How well do first-principles methods describe (H3O)SbF6 (I213)?

### Volume
| source | value | notes |
|---|---|---|
| r2SCAN+rVV10 | 11.17 Å³/atom | calculated |
| lab | 11.78 Å³/atom | diffraction |